{"compound": "SnGeGaSb3Te8", "space_group": "Pm, monoclinic", "method": "r²SCAN", "mean distance d_avg of the 6 nearest atoms from the Ga site [angstrom]": 2.937}
{"compound": "CaI2", "space_group": "Pnnm", "method": "GGA-PBEsol", "VRH shear modulus G [GPa]": 8.55, "polycrystalline Young's modulus (Hill) [GPa]": 22.25, "Poisson's ratio from the Hill-averaged bulk and shear moduli": 0.301, "polycrystalline longitudinal sound velocity [km s⁻¹]": 2.711, "polycrystalline transverse sound velocity [km s⁻¹]": 1.446}
{"compound": "ordered NbS1.5Se0.5", "space_group": "P-3m1, trigonal", "method": "LDA", "remark": "doubtful", "density of electronic states g(E) within roughly 0.4 eV on either side of the Fermi level [states/eV per atom]": 0.694}
{"compound": "Ga3PAs2", "space_group": "P3m1, trigonal", "system": "P3m1 order with 33% unlike pairs", "method": "PET-MAD-S 1.6+D3(BJ) (machine-learned potential)", "ΔE relative to the P3m1 ordered structure (17% unlike pairs) [meV atom⁻¹]": 1.360}
{"compound": "Hg3Zn2S3Se2", "space_group": "Cm, monoclinic", "method": "PET-OMat-S (machine-learned potential)", "lowest zone-center optical phonon frequency (negative if imaginary) [cm-1]": 24.31}
{"compound": "InAl2Sb3", "space_group": "P3m1", "system": "+0.5% uniaxial strain along [1-100]", "method": "GGA-PBE", "volume [Å^3/atom]": 32.3}
{"compound": "ZrMoP2", "space_group": "Imm2, orthorhombic", "system": "+1.5% uniaxial strain along [001], other dimensions held", "method": "GGA-PBEsol", "average distance from each atom to its closest neighbor [angstrom]": 2.502, "shortest P–X distance (X in the first shell) [angstrom]": 2.442, "maximum first-shell bond length around phosphorus [angstrom]": 2.635}
{"compound": "WMoRu6", "space_group": "P-6m2", "system": "-4.5% biaxial strain in the (11-20) plane", "method": "GGA-PBE", "length of lattice vector a [angstrom]": 5.382, "lattice parameter c [angstrom]": 4.164, "D_calc [g/cm^3]": 13.50, "average distance from each atom to its closest neighbor [angstrom]": 2.617, "shortest Mo–X distance (X in the first shell) [angstrom]": 2.613, "maximum first-shell bond length around molybdenum [angstrom]": 2.878}
{"compound": "FeTe2", "space_group": "P63/mmc, hexagonal", "observed": "FeTe2 (Pnnm): formation enthalpy -17.2 kcal/mol (298 K)", "method": "r²SCAN", "remark": "doubtful: it includes the strain energy of another functional's geometry", "E_f [eV per atom]": 0.03}
{"compound": "IrO2", "space_group": "P42/mnm", "system": "-3% uniaxial strain along [110]", "method": "r²SCAN", "density of electronic states g(E) within roughly 0.2 eV on either side of the Fermi level [states/eV per atom]": 0.460, "E_strained − E_unstrained [meV atom⁻¹]": 15.51, "applied uniaxial stress (σ > 0 for tension) [GPa]": -15.97}
{"compound": "ordered Sn0.5Ge0.25Si0.25", "space_group": "P3m1, trigonal", "system": "at 3 GPa", "method": "GFN1-xTB (tight binding)", "volume [Å^3/atom]": 26.8}
{"compound": "InAlSbAs", "space_group": "P3m1, trigonal", "method": "r²SCAN", "E_f [eV per atom]": -0.31}
{"compound": "Ga6N5P", "space_group": "Cm", "method": "GGA-PBEsol", "volume [Å^3/atom]": 12.6}
{"compound": "TiRuIrAl", "space_group": "P4mm", "method": "PET-OMat-S+D3(BJ) (machine-learned potential)", "volume [Å^3/atom]": 13.8}
{"compound": "Ga4PAs3", "space_group": "Amm2", "system": "+3% biaxial strain in the (001) plane", "method": "r²SCAN+rVV10", "m_h* (harmonic average over directions) [m₀]": 0.120, "E_strained − E_unstrained [meV atom⁻¹]": 15.11, "mean in-plane stress (negative in compression) [GPa]": 3.552}
{"compound": "hexagonal diamond Si", "system": "-0.5% biaxial strain in the (10-10) plane", "observed": "unstrained Si (4-layer polytype, P63/mmc): highest zone-centre phonon 516 cm⁻¹ (powder, Raman at room temperature)", "method": "SCC-DFTB (tight binding)", "remark": "without LO-TO splitting", "highest optical phonon frequency at Γ [cm-1]": 510}